Calculated properties

crystal; symmetry; system; expt.; theory; remark; result
LiSnSb; Cmc2_1, no. 36; -; -; PET-OMAD-S (machine-learned potential); -; E_form -0.2 eV/atom
zirconium(IV) sulfide; P-3m1, no. 164; -1% (0001) biaxial strain; -; TASK; -; directional harmonic mean hole mass ⟨1/mh*⟩⁻¹ 0.683 m_e
Be2Mn; P6_3/mmc, no. 194; +0.8% (0001) biaxial strain; -; DFT (PBE); -; atomic volume 8 Å³/atom
Ti2Ni2GeSi; P21/m; +0.5% biaxial strain in the (010) plane; -; PET-OMat-S (machine-learned potential); -; atomic volume 14 Å³/atom
HfSn2S3Se3; -; sheet; -; DFT (LDA); doubtful; electron affinity (EA) 6.1 eV
ordered Ta0.5Nb0.5N; Pmmn, no. 59; -; -; WC; doubtful: it includes the strain energy of another functional's geometry; E_form -1.1 eV/atom
MnIr6Ni5; P4/mmm, no. 123; -; -; PET-OMat-S (machine-learned potential); without LO-TO splitting; maximum zone-center phonon frequency (no LO-TO splitting) 274 cm^-1
BeZn5S5Te; P3m1; -; -; DFT (PBE); -; CBM effective mass 0.18 m_e
NaAlSi2O6 jadeite; -; -0.75% (001) biaxial strain; unstrained NaAlSi2O6 (C2/c): volume 10.03 Å³/atom (150 K, diffraction); DFT (r2SCAN); -; atomic volume 10 Å³/atom
ordered Sn0.5Ge0.25Si0.25O2; Pm, no. 6; -; -; DFT (PBEsol); -; bulk modulus B0 220 GPa
B20 CoGe; P213; at 6 GPa; "CoGe (FeSi type (B20), P213) at ambient pressure: a = 4.637 Å; CoGe (Ni3Sn4 type, C2/m) at ambient pressure: density 8.24 g/cm³ (pycnometric)"; DFT (r2SCAN); -; "unit-cell edge length a 4.532 Å; density ρ 9.391 g/cc; mean nearest-neighbor separation 2.347 Å; minimum first-shell distance around Co 2.347 Å; maximum distance from Co to its first-shell neighbors 2.781 Å; ΔV/V -3.055 %"
GaAl2As3; P3m1; -; -; GFN1-xTB (tight binding); -; atomic volume 22 Å³/atom
ordered Cd0.8Zn0.2O; R-3m, no. 166; -; -; SevenNet-l3i5 (machine-learned potential); without LO-TO splitting; maximum zone-center phonon frequency (no LO-TO splitting) 433 cm^-1
Pb2ZrTiO6; P4/mmm; -; -; DFT (PBE); -; calculated bandgap 1.7 eV
NiSi; Pmmn; +2.4% biaxial strain in the (100) plane; unstrained NiSi (Pnma): band gap 0 eV (metallic, no gap); SCAN; -; calculated bandgap 0.0 eV
Cs2PbSnCl6; P4/m, no. 83; uniaxial [110] strain of -3%, laterally clamped; -; DFT (PBEsol); -; "mean nearest-neighbor separation 2.902 Å; minimum first-shell distance around Cl 2.719 Å; maximum distance from Cl to its first-shell neighbors 2.835 Å"
Bi2Sb2S3Te3; Cm; -; -; DFT (PBEsol); -; atomic volume 29 Å³/atom
Pd2CoNiSn2Si2; Pm, no. 6; -; -; MACE-MPA-0 (machine-learned potential); -; bulk modulus B0 104 GPa
Ag2PdO2; Immm, no. 71; +1.2% (001) biaxial strain; -; DFT (PBE); -; "strain energy per atom 1.954 meV per atom; average in-plane stress (σxx + σyy)/2 (tensile > 0) 1.926 GPa"
elemental antimony; Pm-3m, no. 221; -; volume 31.55 Å³/atom (diffraction); rSCAN; -; atomic volume 30 Å³/atom
NiNbS4; P-6m2; +2.4% biaxial strain in the (0001) plane; -; PBE+D3(BJ); -; lattice strain perpendicular to the (0001) planes -0.406 %
Ge3C; C2/m, no. 12; -1% (010) biaxial strain; -; DFT (LDA); -; calculated bandgap 0.0 eV
Ti8N5; P-4m2; +0.75% biaxial strain in the (100) plane; -; PET-MAD-S 1.6 (machine-learned potential); -; atomic volume 12 Å³/atom
TiGa; P4/mmm, no. 123; lattice parameters set to MnGa values; -; DFT (PBEsol); -; lowest Γ-point phonon frequency excluding acoustic modes (imaginary reported as negative) 276.6 cm^-1
ordered Ge0.625Si0.375; R3m, no. 160; under uniaxial strain of +0.75% in the [0001] direction; -; B3PW91; -; calculated bandgap 1.5 eV
ordered Mo0.5W0.5Ge; P2_1, no. 4; -; -; DFT (LDA); -; D(E) averaged from about 0.2 eV below to about 0.2 eV above EF 0.656 states/eV per atom
PbGeAs2; R3m; -; -; rev-vdW-DF2; -; "D(E) averaged from about 0.2 eV below to about 0.2 eV above EF 0.189 states/eV per atom; average vF 3.668 10⁵ m/s"
ordered Ga0.875Al0.125As; P-4m2, no. 115; -; -; DFT (PBEsol); without LO-TO splitting; maximum zone-center phonon frequency (no LO-TO splitting) 380 cm^-1
cubic potassium niobium oxide; -; (001)-plane biaxial strain: +3%, cell clamped out of plane; -; PET-MAD-S 1.6+D3(BJ) (machine-learned potential); -; lowest Γ-point phonon frequency excluding acoustic modes (imaginary reported as negative) -311.5 cm^-1
AgMnMo2O8; P2/c, no. 13; -; -; PBE+U; -; "unit-cell edge length a 10.08 Å; lattice parameter b 5.916 Å; unit cell dimension c 4.980 Å; conventional unit cell angle β 91.00 deg"
Co2Ni2CuPd; P3m1, no. 156; under uniaxial strain of +2% in the [0001] direction; -; DFT (PBE); -; average transverse strain -0.414 %
lead(II) selenide; -; isolated sheet; -; BLYP; -; electron affinity (EA) 3.0 eV